Simulation summary

With EAM (force field), we obtain for CoNi3Al4 (P4/mmm) (+1.5% biaxial strain in the (001) plane) a volume of 13.3 Å³/atom. With rigid-ion Morse (force field), we obtain for Mg3Zn5O8 (Pm) (under uniaxial strain of -1% in the [001] direction) a volume of 11.8 Å³/atom. Calculations on Mo4S7Se (Pm) with GFN1-xTB (tight binding) (remark: doubtful: it relaxed to a cell whose proportions differ from the given one's by over 8%) yield a volume of 18.2 Å³/atom. Calculations on ZrCrN2 (P-3m1) with GGA-PBEsol (remark: not the ground state) yield a volume of 10.4 Å³/atom. With PET-MAD-S 1.6+D3(BJ) (machine-learned potential), we obtain for S (P3121) a volume of 25.0 Å³/atom. Measurements on S (Fddd) find a volume of 25.78 Å³/atom (diffraction). With GFN1-xTB (tight binding), we obtain for In2AsP (P-4m2) (under uniaxial strain of +2% in the [001] direction) a volume of 27.4 Å³/atom. Calculations on MgSiO3 (Cm) with SevenNet-l3i5 (machine-learned potential) (remark: doubtful: it relaxed to a cell whose proportions differ from the given one's by over 8%) yield a volume of 10.6 Å³/atom. When MgSiO3 (Pbca) is measured, the volume is 10.39 Å³/atom (diffraction). Calculations on Mg3CdO4 (Pm-3m) (-1% biaxial strain in the (001) plane) with GGA-PBEsol yield a volume of 10.5 Å³/atom.